| Formula | Space group | System | expt. | Functional | Remark | Result |
|---|---|---|---|---|---|---|
| Ag2HgSe4 | I41/a | - | - | DFT-HSE06 | - | calculated E_gap 0.35 eV |
| LaYNb2O8 | I-4 | - | - | DFT-PBEsol | - | direction-averaged optical dielectric constant 4.830; mean long-wavelength refractive index 2.198; Δn (n_e − n_o) -0.059 |
| cubic sodium zinc antimonide (NaZnSb) | F-43m, No. 216 | - | - | DFT-HSE06 | - | calculated E_gap 0.81 eV |
| Li4ZnAs2 | R-3m | - | - | DFT-PBEsol | - | hole eff. mass (directional harmonic avg.) 0.534 m_0; arithmetic mean of the Voigt and Reuss shear moduli 12.70 GPa; aggregate Young's modulus Y (VRH) 33.51 GPa; c11 67.65 GPa; c12 9.83 GPa |
| half-Heusler lithium zinc arsenide | F-43m, No. 216 | - | band gap = 1.51 eV (300 K, optical absorption edge) | DFT-HSE06 | - | calculated E_gap 1.64 eV |
| tetragonal Rb2CdBr4 | I4/mmm, No. 139 | - | - | DFT-HSE06 | - | mean atomic volume 37.7 Å3/atom |
| rhombohedral Ca3Nb2O8 | R-3m, No. 166 | - | - | DFT-r2SCAN | - | calculated E_g (direct) 4.893 eV |
| orthorhombic Rb2PtSe2 | Immm, No. 71 | +3.6% (100) biaxial strain, out-of-plane dimension fixed | - | B3LYP | - | lowest optical phonon frequency at Γ (imaginary shown as negative) 36.23 cm⁻¹ |
| CsSbCl6 | R-3 | +2.4% biaxial strain in the (0001) plane | - | r²SCAN+D3(BJ)-ATM | - | calculated E_gap 2.43 eV |
| monoclinic Na4H2O2BrCl | Pm, No. 6 | - | - | PBEsol+D3 | - | formation energy per atom -1.77 eV atom⁻¹ |
| VOsPt2 | P4/mmm | - | - | MS0 | - | density of states within about 0.2 eV of the Fermi energy 0.567 states/eV per atom; Fermi velocity averaged over the Fermi surface 5.403 10⁵ m/s; DOS spin polarization near E_F 26.77 %; largest atomic spin magnetic moment 1.001 Bohr magnetons |
| orthorhombic TiCrRu5Ir | Amm2, No. 38 | - | - | TM | - | density of states within about 0.2 eV of the Fermi energy 1.042 states/eV per atom |
| orthorhombic Ag2ZnSiS4 | Pmn2_1, No. 31 | (001)-plane biaxial strain: +1% | - | PET-OMat-S (machine-learned potential) | - | ΔE vs. the undeformed cell 1.377 meV per atom; avg. in-plane stress (+ = tension) 1.022 GPa |
| rhombohedral Ga3Al2P2Sb3 | R3m, No. 160 | (0001)-plane biaxial strain: +1% | - | DFT-PBEsol | without LO-TO splitting | highest optical phonon frequency at Γ 369 cm⁻¹ |
| Ca2Ru4Ge2AsP | Amm2 | - | - | DFT-HSE06 | - | calculated E_gap 0.00 eV |
| triclinic BaPtTe6 | P-1, No. 2 | - | - | DFT-PBEsol | - | mean atomic volume 38.4 Å3/atom |